Computed values

| compound | symmetry | system | theory | remark | result | experiment |
|---|---|---|---|---|---|---|
| Y2ScIn3N6 | C2 | +1.6% uniaxial strain along [001] | GLLB-SC | - | calculated E_g^dir 2.400 eV | - |
| As3 Ga1 Y2 | Cmcm | pressure: 6 GPa | DFT (PBE) | - | DOS near E_F (about ±0.4 eV) 0.206 states/eV per atom | - |
| Pt1 Si4 Ti3 | Pm | - | PET-OMat-S (machine-learned potential) | - | minimum optical phonon frequency ω_min at the Γ point (imaginary modes negative) 79.45 cm⁻¹ | - |
| NaTl2Bi | Fm-3m | - | DFT (PBE) | - | atomic volume 31 Å³ per atom | - |
| anatase TiO2 | I4_1/amd | - | DFT (PBEsol) | - | total-energy difference E − E_P42/nmc -115.8 meV atom⁻¹ | - |
| B2NP | R3m | +1% biaxial strain in the (0001) plane | SevenNet-0 (machine-learned potential) | without LO-TO splitting | maximum zone-center phonon frequency (no LO-TO splitting) 919 cm⁻¹ | - |
| Ga1 In2 S9 Sb3 | - | ultrathin sheet | DFT (PBE) | - | hole eff. mass (directional harmonic avg.) 0.532 m_e | - |
| DyYN2 | P4/mmm | - | LAK | - | net spin moment 1.3 Bohr magnetons per atom | - |
| B1 PbTe | - | - | DFT (PBEsol) | - | lattice constant a 6.444 angstrom; density ρ 8.312 g/cm3; ⟨d_NN⟩ 3.222 angstrom; minimum first-shell distance around Te 3.222 angstrom; maximum distance from Te to its first-shell neighbors 3.222 angstrom | a = 6.46 Å (single crystal, 300 K), density = 8.2459 g/cm³ (altaite, 298 K, X-ray) |
| Ge1 O8 Si3 | Cmmm | (001)-plane biaxial strain: +1.6%, cell clamped out of plane | DFT (PBE) | - | calculated band gap E_g 3.6 eV | - |
| Hf2 S5 Se3 W2 | P3m1 | - | PBE+D3(BJ) | - | atomic volume 20 Å³ per atom | - |
| Cr1 Ni1 O8 Sm3 | P-1 | - | PBE+U | - | formation enthalpy -2.8 eV atom⁻¹ | - |
| As1 Cl1 Cs1 La1 | R3m | - | DFT (PBEsol) | doubtful | hole eff. mass (directional harmonic avg.) 1.985 m_e | - |
| Ti3Co3GeSi2 | P-62m | +1% uniaxial strain along [1-100] | DFT (PBE) | - | DOS near E_F (about ±0.2 eV) 0.783 states/eV per atom; spin polarization around the Fermi energy 2.60 %; largest on-site spin moment 0.102 μB; energy difference ΔE with respect to the unstrained lattice 0.848 meV atom⁻¹; longitudinal stress in uniaxial tension (+) or compression (−) 2.075 GPa | - |
| fluorite CdF2 | Fm-3m | -3% uniaxial strain along [110] | DFT (PBEsol) | - | minimum optical phonon frequency ω_min at the Γ point (imaginary modes negative) 201.7 cm⁻¹; direction-averaged optical dielectric constant 2.865; mean long-wavelength refractive index 1.693 | unstrained CdF2 (Fm-3m): electronic permittivity = 2.4, refractive index = 1.55 (at 589 nm) |
| PbO | - | sheet, +3% uniaxial strain in its plane, at right angles to a shortest lattice vector | HSE06@PBE | - | calculated E_g^dir 3.562 eV | - |